First-principles data

Formula, Space group, Case, Functional, Remark, Result, measured
(110)-oriented CoNiCu3 surface, I4mm, 5.3 Å slab, DFT-PBEsol, -, surface energy 2.26 J/m^2, -
NbCrN, P4/nmm, -, DFT-r2SCAN, -, lattice parameter a 3.007 angstrom; unit-cell parameter c 7.365 angstrom; calculated density 7.922 g cm⁻³; avg. NN distance r_NN 2.076 angstrom; minimum interatomic distance 2.040 angstrom, "a = 3.029, c = 7.36 Å (powder X-ray diffraction)"
(110)-oriented ZrIrCoZn surface, F-43m, 4.3 Å slab, MACE-MPA-0 (machine-learned potential), -, surface energy 1.61 J/m^2, -
(010)-oriented Cs6AlSb3 surface, P21/m, 6.4 Å slab, DFT-HSE06, -, ionisation energy 1.92 eV, -
(11-20)-oriented Ni3Si4 surface, R-3m, 9.0 Å slab, DFT-PBEsol, -, E_vac − E_F 4.96 eV, -
U3As4, I-43d, "niobium-on-uranium substitution (Nb_U), 1/12 substitution", DFT-HSE06, doubtful: it includes the strain energy of another functional's geometry, substitution energy E_sub 0.90 eV, -
Ti3Bi, Pm-3n, "silicon-on-bismuth substitution (Si_Bi), 1/8 substitution", DFT-r2SCAN, -, "lattice parameter a 5.261 angstrom; ⟨d_NN⟩ (dopant site, 12-fold coordination) 2.756 angstrom; change in average atomic volume -1.675 %", -
Ti2Nb3Ta2C7, Cm, -, r2SCAN+SOC, -, density of states within about 0.4 eV of the Fermi energy 0.320 states/eV per atom, -
(100)-oriented CuAl2-type Ta2Ni surface, -, 6.2 Å slab, mBEEF, -, calculated bandgap 0.00 eV, "bulk Ta2Ni (C16, I4/mcm): band gap = 0 eV (a metal, no gap)"
tetragonal spinel GeCu2O4, -, "selenium-on-oxygen substitution (Se_O), 1/16 substitution", DFT-HSE06, doubtful: it includes the strain energy of another functional's geometry, substitution energy E_sub 3.56 eV, -
TiTa2W2Mo4, C2/m, -, PET-MAD-S 1.6 (machine-learned potential), without LO-TO splitting, highest Γ-point phonon frequency 253 cm⁻¹, -
(100)-oriented germanium surface, P43212, "8.9 Å slab, dangling bonds saturated with H", DFT-PBEsol, -, EA 3.96 eV, -
Hf6CuTe2, P-62m, -, vdW-DF2, -, density of states within about 0.4 eV of the Fermi energy 0.592 states/eV per atom, -
ordered Mg0.75Cd0.25Se, P-43m, "copper-on-cadmium substitution (Cu_Cd), 1/8 substitution", DFT-HSE06, -, calculated largest spacing between adjacent energy levels near the Fermi level 1.912 eV; calculated occupied-unoccupied gap 1.043 eV; total magnetization of the cell 1 μ_B; largest local magnetic moment (spin contribution) 0.505 μ_B, -
BaNi2As2O8, R-3, "indium-on-nickel substitution (In_Ni), 1/8 substitution", DFT-HSE06, "doubtful: the moment doesn't fit the electron count, so bands are partly filled on this k-mesh", calculated largest spacing between adjacent energy levels near the Fermi level 4.215 eV; calculated occupied-unoccupied gap 0.000 eV; total magnetization of the cell 13.25 μ_B; largest local magnetic moment (spin contribution) 1.751 μ_B, -
(010)-oriented La2YRhPd2Sn3 surface, Amm2, 6.5 Å slab, r2SCAN+SOC, doubtful: it includes the strain energy of another functional's geometry, surface energy 1.15 J/m^2, -